Simulation summary

We ran PBEsol+D3 on the (100) face of GeSi2N4 (P21/m, #11) (13.5 Å film) (remark: doubtful: it includes the strain energy of another functional's geometry) and found that its surface energy γ is 2.36 J/m^2. We ran AM05 on the Ti_{Al}[0] defect (next to 8 Al, 2 Ti and 2 W) in Al6WTi (C2/m, #12) (24-atom cell, from the pure elements) (remark: doubtful: it includes the strain energy of another functional's geometry) and found that its E_f is 0.01 eV. We ran r²SCAN on A15 V3As (Pm-3n) and found that its formation energy per atom is -0.53 eV atom⁻¹. When the (001) surface of α-Sr2VO4 (I4/mmm) (6.3 Å film) is calculated with r²SCAN+rVV10 (remark: doubtful: it includes the strain energy of another functional's geometry), the surface energy γ is 0.88 J/m^2. We ran GGA-PBEsol on the Bi_{Ti} defect (site 1 of 2) in ordered Zr0.25Ti0.75O2 (Cmmm, #65) (1 in 6) and found that its a-axis length is 6.663 Å, its lattice parameter b is 6.704 Å, its unit-cell edge length c is 6.192 Å, its average of the 6 shortest interatomic distances from the doping site is 2.192 Å and its atomic volume change ΔΩ/Ω_0 is 5.385 %. We ran GGA-PBEsol on the (110) face of CoRuTaTi (P4mm, #99) (4.3 Å film) and found that its average nearest-neighbor distance is 2.435 Å, its separation of the film's two opposite outermost atomic planes is 2.185 Å and its shortest nearest-neighbor distance is 2.397 Å. We ran GGA-PBEsol on the (100) surface of tetragonal SrHfO3 (I4/mcm) (5.7 Å film) (remark: doubtful) and found that its calculated smallest valence-to-conduction band gap at the same k-point is 3.781 eV. As measured, SrHfO3 (Pnma) has a band gap of 6.1 eV (film, spectroscopic ellipsometry). We ran GGA-PBEsol on the V_{As}[0] defect in ordered GaP0.5As0.5 (P3m1, #156) (36-atom cell, from the pure elements) and found that its E_f is 2.66 eV. When a free-standing 2D crystal of BiSbS2I2 (Pmn21, #31) (2 layers) is calculated with r²SCAN+D3(BJ), the IP is 5.90 eV. When a free-standing 2D crystal of MoSTe (R3m, #160) (2 layers) is calculated with rev-vdW-DF2, the calculated bandgap energy is 0.00 eV. When the V_{N}[0] defect (next to 5 Ta) in NbTa5C3N3 (Imm2, #44) (36-atom cell) is calculated with GGA-PBEsol, the mean outward displacement of first-shell atoms from the defect site is 0.008 Å and the largest displacement magnitude among host-lattice atoms is 0.112 Å. We ran GGA-PBE on the Co_{In} defect (next to 1 Ga and 3 Se) in ordered In0.5Ga0.5S0.25Se0.75 (P3m1, #156) (1 in 8) and found that its total spin magnetic moment of the cell is 2 Bohr magnetons and its largest local magnetic moment (spin contribution) is 1.866 Bohr magnetons. We ran EAM (force field) on ZrAl (P4/mmm) (remark: doubtful: the cell and its end members may not have kept one structure) and found that its mixing energy relative to Zr and Al in the Fm-3m structure is 63.07 meV per atom. When the (010) face of monoclinic caustic soda (5.1 Å film) is calculated with PBE+D3, the electron affinity χ is 1.32 eV. We ran GGA-PBE on Ga2TeS2 (P1, #1) and found that its CBM effective mass is 0.23 mₑ. When the (110) face of tiemannite (mercury(II) selenide) (6.5 Å film) is calculated with HSE06, the calculated bandgap energy is 1.42 eV. In experiments on bulk HgSe (F-43m), the band gap is 0.0 eV (zero-gap material). When the (100) face of Ni2CaAs2 (I4/mmm, #139) (8.2 Å film) is calculated with MACE-MPA-0 (machine-learned potential), the surface energy γ is 0.90 J/m^2. We ran GGA-PBE on the Nb_{V} defect in VTi2CN2 (P-3m1, #164) (1 in 4) (remark: doubtful) and found that its atomic volume change ΔΩ/Ω_0 is 2.158 %. When the (001) surface of ZrSi2 (Cmcm) (9.2 Å film) is calculated with AM05, the WF is 4.09 eV. When ZrSi2 (Cmcm) is measured, the work function is 4.1 eV. We ran optB86b-vdW on ordered In0.75Ga0.25Te0.75Se0.25 (Immm, #71) (remark: doubtful: it includes the strain energy of another functional's geometry) and found that its formation energy per atom is -0.30 eV atom⁻¹. We ran LDA on the (001) face of dititanium nitride (Ti2N) (I41/amd, #141) (6.5 Å film) and found that its WF is 3.81 eV. When antiperovskite SnCa3O is calculated with GGA-PBE, the a-axis length is 4.848 Å. When SnCa3O (Pm-3m) is measured, a = 4.83 Å (cubic antiperovskite). When the C_{Cl}[0] defect (site 1 of 2) in a sheet of Sc4COCl4 (20-atom cell) is calculated with PW91 (remark: doubtful), the D(E) averaged from about 0.4 eV below to about 0.4 eV above E_F is 0.181 states/eV per atom. When a free-standing 2D crystal of CrBr2Cl is calculated with GGA-PBE, the largest local magnetic moment (spin contribution) is 3.153 Bohr magnetons. When the (110) face of marshite (copper monoiodide) (10.6 Å film) is calculated with r²SCAN, the electron affinity χ is 2.79 eV. In the lab, CuI (F-43m) shows an electron affinity of 3 eV. When 2H-MoS2 (P63/mmc) (under +1% of biaxial strain in the (0001) plane) is calculated with PBE+D3(BJ), the a-axis length is 3.179 Å and the unit-cell edge length c is 12.03 Å. As measured, unstrained MoS2 (β (hP6), P63/mmc) has a = 3.16, c = 12.294 Å. When a neutral Cu interstitial in Sb4SSeTe4 (P1) (30-atom cell, from the pure elements) is calculated with LDA (remark: doubtful: it includes the strain energy of another functional's geometry), the E_f is 1.11 eV. When the Vac_{H}[0] defect in divanadium hydride (V2H) (I41/amd, #141) (24-atom cell, V-rich) is calculated with GGA-PBE (remark: doubtful: it includes the strain energy of another functional's geometry), the E_f is 0.15 eV. When W3MoO12 (P4mm) is calculated with r²SCAN (remark: doubtful: it includes the strain energy of another functional's geometry), the formation energy per atom is -2.22 eV atom⁻¹. We ran PBE+D3 on CdPO3 (R3, #146) and found that its calculated bandgap energy is 1.28 eV. When a sheet of Bi3SbTeSe5 is calculated with GGA-PBEsol, the IP is 5.70 eV. We ran GGA-PBE on the (001) face of TiGeSi (C2/c, #15) (6.5 Å film) and found that its WF is 3.93 eV.